First-principles data

## tetragonal ordered SrZr₀.₅Ti₀.₅O₃ (space group I4/m, tetragonal)
rigid-ion Morse (force field) results
remark: doubtful
structural energy difference relative to the Pmm2 form: -23.53 meV per atom

## monoclinic ordered InGa₀.₅Al₀.₅S₃ (space group Cm, monoclinic)
MACE-MPA-0 (machine-learned potential) results
min. optical phonon freq. at Γ (imag. as negative): 48.08 cm⁻¹

## SnSi4Ge5 (space group Cm), +3% uniaxial strain along [001]
SevenNet-l3i5 (machine-learned potential) results
cell volume per atom: 23 Å^3/atom

## rhombohedral Ga1 O3 Sc1 (space group R32, rhombohedral)
PBE results
elastic modulus C33: 274.1 GPa
elastic modulus C44: 68.92 GPa
ν_VRH: 0.315
polycrystalline longitudinal sound velocity: 7.651 km/s
transverse elastic wave velocity in the polycrystal: 3.973 km/s
Debye characteristic temperature from elastic data: 595.3 K

## Sr2HfSnO6 (space group I4/m), -1% biaxial strain in the (001) plane
MACE-MPA-0 (machine-learned potential) results
cell volume per atom: 14 Å^3/atom

## cubic ordered Si₀.₈₇₅Ge₀.₁₂₅ (space group P4̄3m, cubic), on the lattice of SnSi7
PBE results
bulk modulus: 64 GPa

## monoclinic Ni2 Pd1 Si4 Ti1 (space group Pm, monoclinic)
LDA results
shortest center-to-vertex distance in the Ti coordination polyhedron: 2.494 angstrom
distance from Ti to its farthest first-shell neighbor: 2.954 angstrom

## hexagonal N2 Ta1 V1 (space group P6̄m2, hexagonal), +2% biaxial strain in the (0001) plane
PET-OMAD-S (machine-learned potential) results
remark: without LO-TO splitting
top zone-centre optical mode: 635 cm⁻¹

## trigonal Cd2 P2 Sr1 (space group P3̄m1, trigonal), at 6 GPa
PBEsol results
remark: doubtful
effective mass of electrons: 0.15 m_0

## trigonal C5 Ge1 Si5 Sn1 (space group P3m1, trigonal)
PBE results
electronic density of states near the Fermi level (within about 0.4 eV): 0.154 states/eV per atom

## rock-salt TiN (space group Fm-3m)
PBEsol results
cell volume per atom: 9 Å^3/atom
observed: volume = 9.49 Å³/atom (diffraction)

## monoclinic Al1 O3 Sc1 (space group C2/m, monoclinic), at 12 GPa
PBE results
cell volume per atom: 10 Å^3/atom
observed: Al1 O3 Sc1 (Pnma) at ambient pressure: volume = 9.30 Å³/atom (293 K, diffraction)

## hexagonal ordered W₀.₂₅Mo₀.₇₅N (space group P6₃mc, hexagonal), +1% biaxial strain in the (0001) plane
r2SCAN results
relative change in the (0001) interplanar spacing: -0.640 %

## ZrVSe4 (space group Pc)
PBEsol results
electronic density of states near the Fermi level (within about 0.4 eV): 0.374 states/eV per atom
spin polarization P close to the Fermi level: 71.33 %
maximum local spin moment: 1.252 μB

## rhombohedral B1 Br1 N2 Sr2 (space group R3̄m, rhombohedral)
PBE results
effective mass of electrons: 0.38 m_0

## PbHfO3 (space group P4mm)
LDA results
ΔEf: -2.9 eV atom⁻¹

## tetragonal ordered Hf₀.₂₅Zr₀.₇₅Se₂ (space group I4̄2m, tetragonal)
HSE06@PBE results
theoretical band-gap energy: 1.5 eV

## MgCdAl4O8 (space group F-43m)
MACE-MPA-0 (machine-learned potential) results
remark: without LO-TO splitting
top zone-centre optical mode: 791 cm⁻¹

## rhombohedral F4 Li1 Sc1 (space group R3̄m, rhombohedral)
PBE results
ΔEf: -3.5 eV atom⁻¹

## 4H-ZnS (space group P6₃mc, hexagonal), +1.5% biaxial strain in the (0001) plane
LDA results
relative change in the (0001) interplanar spacing: -0.951 %

## tetragonal Bi1 Pb1 (space group P4/mmm, tetragonal)
PBE results
density ρ: 10.77 g cm⁻³
average nearest-neighbor distance: 3.530 angstrom
lattice parameter along the a axis: 3.530 angstrom
lattice parameter c: 5.148 angstrom
mean bond length between the Pb site and its 12 nearest neighbours: 3.567 angstrom

## Li2VSe2 (space group P-4m2)
PET-OMat-S (machine-learned potential) results
isotropic shear modulus μ (Hill approximation): 11.08 GPa
Hill Young's modulus EH: 29.53 GPa
elastic modulus C11: 45.79 GPa
elastic modulus C12: 29.83 GPa
elastic modulus C13: 19.61 GPa
elastic modulus C33: 38.56 GPa

## trigonal P4 Si3 (space group P31c, trigonal)
PET-OMat-S (machine-learned potential) results
elastic modulus C44: 29.58 GPa
ν_VRH: 0.267
polycrystalline longitudinal sound velocity: 6.772 km/s
transverse elastic wave velocity in the polycrystal: 3.820 km/s
Debye characteristic temperature from elastic data: 461.4 K

## tetragonal C1 N2 Nb2 Zr1 (space group I4/mmm, tetragonal), +1.5% biaxial strain in the (110) plane
MACE-MPA-0 (machine-learned potential) results
strain-induced change in total energy: 9.291 meV per atom
average in-plane stress (tensile positive): 8.141 GPa

## trigonal ordered Cd₀.₅Hg₀.₅S₀.₅Se₀.₅ (space group P3m1, trigonal), -3% biaxial strain in the (0001) plane
optB88-vdW results
remark: without LO-TO splitting
top zone-centre optical mode: 252 cm⁻¹

## hcp Hf (space group P63/mmc)
r2SCAN results
electronic density of states near the Fermi level (within about 0.2 eV): 0.668 states/eV per atom
⟨vF⟩: 4.602 10⁵ m/s

## rutile-type RuO₂, +1% uniaxial strain along [001]
GFN1-xTB (tight binding) results
remark: without LO-TO splitting
top zone-centre optical mode: 537 cm⁻¹
observed: unstrained RuO2 (rutile, P42/mnm): highest zone-centre phonon = 716 cm⁻¹ (single crystal, B2g, highest of Raman-active modes only, Raman scattering)

## rhombohedral ordered In₀.₂₅Ga₀.₇₅P (space group R3m, rhombohedral), +1.5% biaxial strain in the (0001) plane
PBEsol results
relative change in the (0001) interplanar spacing: -0.714 %

## orthorhombic Mo2 W1 (space group Fmmm, orthorhombic), +1.5% biaxial strain in the (001) plane
SevenNet-l3i5 (machine-learned potential) results
strain-induced change in total energy: 5.337 meV per atom
average in-plane stress (tensile positive): 3.495 GPa

## orthorhombic ordered Ti₀.₂₅Zr₀.₅Hf₀.₂₅Si (space group Pmm2, orthorhombic)
vdW-DF-cx results
theoretical band-gap energy: 0.0 eV

## hexagonal Co3 Ge2 Si1 Zr3 (space group P6̄2m, hexagonal)
PBEsol results
cell volume per atom: 15 Å^3/atom

## alpha-ThSi2-type CaSi₂
TPSS results
remark: doubtful: it includes the strain energy of another functional's geometry
structural energy difference relative to the R3̄m form: 30.95 meV per atom